DFT results

Measurements on NiWO4 (monoclinic wolframite, P2/c) find a = 4.599, b = 5.664 Å (300 K, powder XRD, on the paper's own axes). Within r²SCAN, NiWO4 (P2/c) (no spin) is found to have a lattice constant a of 4.518 Å, a lattice constant b of 5.582 Å, a lattice constant c of 4.898 Å, a density of 8.241 g/cm³ and a mean distance to the nearest neighbour of 1.887 Å.

Within LDA, the lead aluminum niobium oxide Pb₂AlNbO₆ (Pmm2) (biaxial ε∥ = -1.5%, (001) plane) is found to have a hole mass (harmonic mean over directions) of 0.418 m_e and a mean in-plane stress, positive in tension of -5.092 GPa.

Within GGA-PBEsol, rutile GeO2 (P42/mnm) (+1% biaxial strain in the (001) plane) is found to have a strain normal to the (001) plane of -0.611 %.

Within GGA-PBE, the indium aluminum phosphide InAl₂P₃ (P3m1) ([0001], [11̄00] shear strain component = +2.4%) is found to have a calculated band gap of 1.28 eV.